When wurtzite AlN (P6<sub>3</sub>mc, #186) is calculated with PBE+D2, the volume is 10.6 Å³ per atom. Experiment gives AlN (P63mc) a volume of 10.43 Å³/atom (diffraction).

When hexagonal YGa<sub>2</sub> (P6/mmm, #191) is calculated with r²SCAN, the volume is 20.8 Å³ per atom. Experimentally, YGa2 (P6/mmm) has a volume of 21.05 Å³/atom (diffraction).

When rhombohedral ordered Mg<sub>0.6</sub>Zn<sub>0.4</sub>O (R-3m, #166) (at 4 GPa) is calculated with r2SCAN+rVV10, the volume is 9.2 Å³ per atom.

We ran PBEsol on hexagonal CsSr<sub>2</sub>AsI<sub>2</sub> (P-6m2, #187) and found that its volume is 39.5 Å³ per atom.

When α-Ti (P6<sub>3</sub>/mmc, #194) (+0.8% biaxial strain in the (0001) plane) is calculated with LDA, the volume is 16.4 Å³ per atom. In experiments on unstrained Ti (P63/mmc), the volume is 17.64 Å³/atom (diffraction).

We ran WC on rock-salt GeSe (Fm-3m, #225) and found that its volume is 21.6 Å³ per atom. In experiments on GeSe (Pnma), the volume is 22.91 Å³/atom (diffraction).

When orthorhombic WCrSi<sub>4</sub> (Cmmm, #65) (-0.8% biaxial strain in the (001) plane) is calculated with PET-OMAD-S (machine-learned potential), the volume is 12.4 Å³ per atom.

When tetragonal ordered Mg<sub>0.5</sub>Cd<sub>0.5</sub>Te (P-4m2, #115) is calculated with r2SCAN+D3(BJ), the volume is 33.9 Å³ per atom.